{"compound": "MnPS₃", "space_group": "C2/m", "system": "uniaxial strain ε = +2.25% along [010]", "method": "rev-vdW-DF2", "largest local spin magnetic moment μ_spin [μB]": 4.167, "strain energy [meV atom⁻¹]": 2.476, "axial stress under uniaxial loading (tensile positive) [GPa]": 1.857, "expt.": "unstrained MnPS3 (monoclinic layered, antiferromagnetic, C2/m): ordered moment 4.43 μB (for Mn, neutron powder diffraction)"}
{"compound": "PNbS₄", "space_group": "Cm", "method": "r2SCAN+D3(BJ)", "remark": "doubtful", "CBM effective mass [mₑ]": 0.67}
{"compound": "PbZrO₃", "space_group": "P4mm", "system": "-2% isotropic strain within the (001) plane", "method": "HSE06@PBE", "calculated smallest valence-to-conduction band gap at the same k-point [eV]": 3.905}
{"compound": "Bi2Te2S", "system": "sheet", "method": "LDA (VWN)+SOC", "calculated E_gap [eV]": 0.37}